| compound | symmetry | case | functional | remark | result | experiment |
|---|---|---|---|---|---|---|
| Al$_5$Ni$_2$RhRu$_2$ | #99 | - | PET-OMat-S (machine-learned potential) | - | formation energy -0.74 eV atom⁻¹ | - |
| Ga$_2$InP$_3$ | #3 | - | r²SCAN | - | unit-cell edge length a 5.600 Å; b-axis length 5.619 Å; lattice parameter c 8.839 Å | - |
| BiFe$_2$LaO$_6$ | #155 | - | MS-PBEl | - | net spin moment 0.98 μB per atom | - |
| Al$_2$C$_2$FeMo$_3$ | #8 | - | r²SCAN | - | unit-cell edge length a 5.165 Å; b-axis length 2.981 Å | - |
| beta-InSe | - | Ir-for-Se substitution, 1/16 substitution | mBEEF | doubtful: it includes the strain energy of another functional's geometry | substitution energy E$_{sub}$ 4.75 eV | - |
| As$_4$Ga$_3$In | #38 | - | mBEEF | doubtful: it includes the strain energy of another functional's geometry | formation energy -0.31 eV atom⁻¹ | - |
| RbAuSeS2 | C2/c | (010) surface, 12.4 Å film | HSE06 | - | E$_{vac}$ − E$_{VBM}$ 5.12 eV | - |
| Hf$_4$S$_8$Te$_2$Zr | - | neutral S vacancy (site 2 of 4) in a sheet, 30-atom supercell, referenced to the pure elements | HSE06 | - | defect formation energy 3.88 eV | - |
| Ba$_2$Pd$_9$Sr | #12 | neutral Sr self-interstitial, 36-atom supercell | r²SCAN | - | density of states within about 0.4 eV of the Fermi energy 0.535 states/eV per atom | - |
| Ti2Ni3Cu | P-3m1 | (11-20) surface, 4.1 Å film | HSE06 | doubtful: it includes the strain energy of another functional's geometry | specific surface energy 1.86 J m-2 | - |
| M-type GdTaO4 | C2/c | (110) surface, 4.8 Å film | HSEsol | - | net spin moment 1.17 μB per atom | - |
| Cd7S3SeTe3 | R3m | neutral Te vacancy (site 3 of 3), 42-atom cell, from the pure elements | r²SCAN | - | defect formation energy 2.37 eV | - |
| TaFeGe | P63mc | - | HSE06 | - | density of states within about 0.2 eV of the Fermi energy 0.300 states/eV per atom; spin polarisation of the electronic states near the Fermi level -16.34 %; largest atomic spin magnetic moment 2.471 Bohr magnetons | - |
| AlZrTaO6 | P42nm | (100) surface, 4.7 Å film | r²SCAN+D3(BJ)-ATM | - | E$_{vac}$ − E$_{VBM}$ 7.91 eV | - |
| BiO$_4$Ta | #2 | Ce-for-Ta substitution (site 1 of 2), 1/4 substitution | DD-PBE0 | doubtful: the run may have ended in a false, metastable or unconverged electronic or spin state | calculated largest spacing between adjacent energy levels near the Fermi level 2.226 eV; calculated HOMO-LUMO gap 0.000 eV; total spin moment m$_s$ of the cell 0.500 Bohr magnetons; largest atomic spin magnetic moment 0.124 Bohr magnetons | undoped BiO4Ta (P-1): band gap 2.77 eV (powder, UV-visible diffuse reflectance) |
| BaCdS$_2$ | #62 | (0 0 1) face, 20.7 Å thick | r²SCAN | - | electron affinity (EA) 4.12 eV | - |
| MgZr | - | slab cut parallel to the (001) plane, ~10 Å thick ({100} of the parent cubic lattice), outermost Mg replaced by Cd | r²SCAN | - | electron work function 3.71 eV | - |
| Pt$_2$RuSc$_3$ | #123 | (1 1 0) face, 9.3 Å thick | r²SCAN+SOC | - | specific surface energy 1.67 J m-2 | - |
| HfSe$_6$SnTa | #156 | vanadium-for-Ta substitution, 1/4 substitution | PBEsol+DMFT | - | largest persistent d-electron local moment in the paramagnet 2.582 Bohr magnetons; instantaneous d-shell moment (maximum over sites) 2.849 Bohr magnetons | - |
| AuBiMgTe$_3$ | #11 | - | PBEsol | - | minimum interatomic distance 2.674 Å | - |
| Cd3HgZn2Se6 | Cm | neutral Cd vacancy (site 2 of 3), 36-atom cell | DD-PBE0 | - | calculated largest spacing between adjacent energy levels near the Fermi level 0.846 eV; largest atomic spin magnetic moment 0.180 Bohr magnetons | - |
| rocksaline MgMoN$_2$ | - | Cr-for-Mg substitution, 1/8 substitution | r²SCAN | - | total spin moment m$_s$ of the cell 4 Bohr magnetons; largest atomic spin magnetic moment 3.022 Bohr magnetons | - |
| CaGa$_2$Ni$_2$ | #129 | (1 0 0) face, 4.1 Å thick | HSE06 | - | calculated VBM–CBM gap 0.00 eV | - |
| Hf$_2$N$_4$NbZr | #123 | neutral antisite Nb on the Hf sublattice, 32-atom supercell | r²SCAN | - | density of states within about 0.4 eV of the Fermi energy 0.366 states/eV per atom | - |